We ran GFN1-xTB (tight binding) on trigonal WMo₃SSe₇ [P3m1, #156] (at 3 GPa) and found that its calculated E_g (direct) is 0.926 eV.
When Au [Im-3m] is calculated with LDA, the N(E) within ~0.2 eV of E_F is 0.272 states/eV per atom, the average electron speed at the Fermi level is 14.26 10⁵ m/s, the unscreened plasma energy averaged over polarisation directions is 9.361 eV and the orientation-averaged ρλ product is 8.027 10⁻¹⁶ Ω m². In experiments on Au (Fm-3m), the plasma energy is 8.7 eV.
We ran PET-MAD-S 1.6 (machine-learned potential) on orthorhombic In₃BP₄ [Amm2, #38] and found that its isotropic shear modulus μ (Hill approximation) is 34.67 GPa, its E_VRH is 90.26 GPa, its Poisson's ratio (Voigt–Reuss–Hill average) is 0.302, its hardness (Vickers, empirical estimate) is 5.235 GPa, its longitudinal wave speed c_L in a polycrystal is 5.172 km/s and its shear sound speed (polycrystalline) is 2.755 km/s.
When AgLi2LaP2 [P-3m1] (+3% uniaxial strain along [0001], other dimensions held) is calculated with evGW0@r2SCAN, the calculated E_g (direct) is 0.752 eV.
When Y2Ir2Cu [Immm] is calculated with PET-OMat-S (machine-learned potential), the V/N is 19.8 Å^3/atom.
We ran GFN1-xTB (tight binding) on Al5P4Sb [I-4] and found that its isotropic shear modulus μ (Hill approximation) is 33.92 GPa, its E_VRH is 87.32 GPa, its C11 is 106.6 GPa, its C12 is 45.53 GPa, its C13 is 53.09 GPa and its C33 is 98.37 GPa.
When tetragonal RuPdAl₂ intermetallic [P4/mmm, #123] is calculated with GGA-PBEsol, the V/N is 13.4 Å^3/atom.
When trigonal W₃MoS₄Te₄ [P3m1, #156] (-3% biaxial strain in the (0001) plane) is calculated with LDA, the V/N is 19.3 Å^3/atom.
When Ti3MoIr2 [Cmmm] (-1% biaxial strain in the (001) plane) is calculated with HISS, the N(E) within ~0.2 eV of E_F is 0.130 states/eV per atom, the E_strain is 5.310 meV atom⁻¹ and the ⟨σ_∥⟩ (tension positive) is -5.736 GPa.
When tetragonal titanium zirconium antimonide TiZrSb [I4mm, #107] is calculated with GGA-PBEsol (remark: without LO-TO splitting), the highest optical phonon frequency at Γ is 216 cm⁻¹.
We ran PET-OMat-S (machine-learned potential) on cubic manganese cobalt germanide Mn₂CoGe [F-43m, #216] (-3% biaxial strain in the (001) plane, other dimensions held) and found that its E_strain is 31.71 meV atom⁻¹ and its ⟨σ_∥⟩ (tension positive) is -15.17 GPa.
When trigonal SrAl₂Si₂O₈ [P-3, #147] is calculated with r²SCAN, the heat of formation is -3.31 eV atom⁻¹.
We ran HISS on tetragonal AgInS₂ (-1% uniaxial strain along [100]) and found that its V/N is 24.4 Å^3/atom. Experiment gives unstrained AgInS2 (I-42d) a volume of 24.16 Å³/atom (diffraction).
When tetragonal NaCuHgSnS₄ [I-4, #82] is calculated with r2SCAN+SOC, the heat of formation is -0.59 eV atom⁻¹.
We ran optB86b-vdW on RhPtCu4 [P4/mmm] and found that its V/N is 12.7 Å^3/atom.
When tetragonal InTi₂Mo intermetallic [P4/mmm, #123] is calculated with PET-OMat-S (machine-learned potential), the heat of formation is -0.25 eV atom⁻¹.